Computed values

Co3O4Sr (Cmmm) by WC => total magnetic moment per atom 0.63 Bohr magnetons per atom
C8H32B6CrO2 (P21/c), P = 4.5 GPa by r2SCAN+rVV10 (remark: not the ground state; doubtful: the run may have ended in a false, metastable or unconverged electronic or spin state) => total magnetic moment per atom 0.04 Bohr magnetons per atom
CsCl-type iron monoaluminide, (111) biaxial strain, ε = +1.6% by r2SCAN meta-GGA (remark: doubtful: the cell's symmetry or starting geometry may have kept it from a lower structure) => total magnetic moment per atom 1.09 Bohr magnetons per atom
Ag4Cu4Ru (I4/mmm) by r2SCAN+rVV10 => total magnetic moment per atom 0.17 Bohr magnetons per atom
MnU2 (P6/mmm) by MS1 => total magnetic moment per atom 0.61 Bohr magnetons per atom
FeAg2Cu3Sn6 (P3m1) by r2SCAN meta-GGA => total magnetic moment per atom 0.21 Bohr magnetons per atom
CuGeMn2 (P4/mmm), 90° spiral spin structure by DFT-LDA => total magnetic moment per atom 0.00 Bohr magnetons per atom
Gd2MoO2 (I4/mmm) by r2SCAN meta-GGA => total magnetic moment per atom 3.60 Bohr magnetons per atom
Mg2CoCu3O6 (Pm), spins up-up-down by DFT-LDA => total magnetic moment per atom 0.01 Bohr magnetons per atom
Co2MnSn (Fm-3m) by BLYP => total magnetic moment per atom 1.25 Bohr magnetons per atom [experiment: saturation moment per atom = 1.27 μB (saturation magnetisation)]
Al4GdO12Y3 (Pm), at the lattice parameters of GdY3Sc4O12 by r2SCAN meta-GGA => total magnetic moment per atom 0.35 Bohr magnetons per atom
Ge3Pu (Pm-3m) by r2SCAN meta-GGA (remark: not the ground state) => total magnetic moment per atom 1.29 Bohr magnetons per atom